formula  symmetry  case  measured  method  remark  result
AuI  C2/m  neutral I vacancy, 32-atom cell  -  rVV10  -  calculated maximum bandgap in the neighbourhood of the Fermi energy 0.936 eV; calculated gap between the highest occupied and lowest unoccupied levels 0.000 eV
NaCaYF₆  P3  neutral fluorine self-interstitial, 27-atom cell  -  r²SCAN  -  calculated maximum bandgap in the neighbourhood of the Fermi energy 6.533 eV; calculated gap between the highest occupied and lowest unoccupied levels 2.067 eV
ordered Mg₀.₅Zn₀.₅S  P-4m2  arsenic dopant on a sulfur site, 1 in 16  -  HSE  -  calculated maximum bandgap in the neighbourhood of the Fermi energy 1.595 eV; calculated gap between the highest occupied and lowest unoccupied levels 1.375 eV; total magnetic moment per cell 1 μ_B; maximum site-projected spin moment 0.394 μ_B
Ga₃AlNP₃  Pmm2  indium dopant on an aluminum site, 1 in 4  -  MS0  -  calculated maximum bandgap in the neighbourhood of the Fermi energy 1.051 eV; calculated gap between the highest occupied and lowest unoccupied levels 1.051 eV
ordered SnS₁.₅Se₀.₅  C2  tellurium dopant on a sulfur site (site 2 of 2), 1 in 18  -  GW (G0W0 from r2SCAN)  -  calculated maximum bandgap in the neighbourhood of the Fermi energy 2.772 eV; calculated gap between the highest occupied and lowest unoccupied levels 2.772 eV
Ga₄Al₂N₅P  R3  arsenic dopant on a nitrogen site (site 3 of 3), 1 in 10  -  MS-B86bl  -  calculated maximum bandgap in the neighbourhood of the Fermi energy 0.759 eV; calculated gap between the highest occupied and lowest unoccupied levels 0.759 eV
Mg4Zn4S5Te3  P3m1  -  -  BEEF-vdW  -  calculated maximum bandgap in the neighbourhood of the Fermi energy 0.236 eV; calculated gap between the highest occupied and lowest unoccupied levels 0.236 eV
ordered Cd₀.₇₅Zn₀.₂₅Se₀.₅Te₀.₅  R3m  phosphorus dopant on a selenium site (site 1 of 2), 1 in 8  -  r²SCAN  -  calculated maximum bandgap in the neighbourhood of the Fermi energy 0.941 eV; calculated gap between the highest occupied and lowest unoccupied levels 0.000 eV
FrNa2P  Pmmn  -  -  HSE  -  calculated maximum bandgap in the neighbourhood of the Fermi energy 0.595 eV; calculated gap between the highest occupied and lowest unoccupied levels 0.595 eV
SrCuBiS3  Cmcm  neutral Bi vacancy, 36-atom cell  -  HSE  -  calculated maximum bandgap in the neighbourhood of the Fermi energy 1.455 eV; calculated gap between the highest occupied and lowest unoccupied levels 0.176 eV; total magnetic moment per cell 3 μ_B; maximum site-projected spin moment 0.327 μ_B
Na2HSI  P21/m  neutral I vacancy, 40-atom cell  -  HSE  doubtful: a hybrid seldom loses a moment, so this one has probably kept a false state from its start  calculated maximum bandgap in the neighbourhood of the Fermi energy 3.616 eV; calculated gap between the highest occupied and lowest unoccupied levels 0.000 eV; total magnetic moment per cell 0.000 μ_B; maximum site-projected spin moment 0.000 μ_B
sodalite-type Ca₄Al₆O₁₃  -  -  -  DD-r2SCANH  -  calculated maximum bandgap in the neighbourhood of the Fermi energy 7.663 eV; calculated gap between the highest occupied and lowest unoccupied levels 7.663 eV
Rb₂LiLuCl₆  Fm-3m  selenium dopant on a chlorine site, 8.33% Se  -  HSE  doubtful  calculated maximum bandgap in the neighbourhood of the Fermi energy 3.363 eV; calculated gap between the highest occupied and lowest unoccupied levels 1.208 eV
ordered Cs₀.₂Rb₀.₈Br  Immm  potassium dopant on a rubidium site (site 2 of 2), 1 in 12  -  HSE  -  calculated maximum bandgap in the neighbourhood of the Fermi energy 5.435 eV; calculated gap between the highest occupied and lowest unoccupied levels 5.435 eV
SrPbSe₂  P4/mmm  bismuth dopant on a lead site, 1 in 8  -  sX-LDA  doubtful  calculated maximum bandgap in the neighbourhood of the Fermi energy 0.997 eV; total magnetic moment per cell 1 μ_B
ilmenite-type ZnSnO₃  R-3  cadmium dopant on a tin site, 25% Cd  undoped ZnSnO3 (R-3): band gap = 3.7 eV (powder, optical absorption)  WC  -  calculated maximum bandgap in the neighbourhood of the Fermi energy 1.072 eV; calculated gap between the highest occupied and lowest unoccupied levels 0.162 eV
chalcopyrite CdSnAs₂  -  selenium dopant on a cadmium site, 1 in 8  undoped CdSnAs2 (I-42d): band gap = 0.27 eV (300 K, reflectance spectra)  HSE  -  calculated maximum bandgap in the neighbourhood of the Fermi energy 0.466 eV; calculated gap between the highest occupied and lowest unoccupied levels 0.466 eV
SnS2  R-3m  -  SnS2 (hexagonal, P-3m1): band gap = 2.3 eV  AK13  -  calculated maximum bandgap in the neighbourhood of the Fermi energy 2.241 eV; calculated gap between the highest occupied and lowest unoccupied levels 2.241 eV
α-LaB₃O₆  -  arsenic dopant on an oxygen site (site 1 of 3), 1 in 36  -  HSE  -  calculated maximum bandgap in the neighbourhood of the Fermi energy 2.504 eV; calculated gap between the highest occupied and lowest unoccupied levels 2.504 eV; total magnetic moment per cell 1 μ_B; maximum site-projected spin moment 0.279 μ_B
K2OsO2Cl4  I4/mmm  Br substituting for Cl, 1 in 16  -  revPBE0  -  calculated maximum bandgap in the neighbourhood of the Fermi energy 4.177 eV; calculated gap between the highest occupied and lowest unoccupied levels 4.177 eV
Zn₄P₆N₁₂O  I-43m  -  -  HSE  -  calculated maximum bandgap in the neighbourhood of the Fermi energy 4.636 eV; calculated gap between the highest occupied and lowest unoccupied levels 4.636 eV
rhombohedral Bi₂Se₃  R-3m  iridium dopant on a bismuth site, 1 in 14  undoped Bi2Se3 (tetradymite, R-3m): band gap = 0.27 eV (298 K)  r2SCAN+rVV10  -  calculated maximum bandgap in the neighbourhood of the Fermi energy 0.508 eV; calculated gap between the highest occupied and lowest unoccupied levels 0.508 eV
YCuF₆  R-3  -  -  DFT-LDA  -  calculated maximum bandgap in the neighbourhood of the Fermi energy 5.445 eV; calculated gap between the highest occupied and lowest unoccupied levels 0.739 eV
ordered MgAl₁.₅Ga₀.₅O₄  Cm  neutral oxygen-site vacancy (site 6 of 6), 56-atom cell  -  AK13  -  calculated maximum bandgap in the neighbourhood of the Fermi energy 3.945 eV; calculated gap between the highest occupied and lowest unoccupied levels 3.945 eV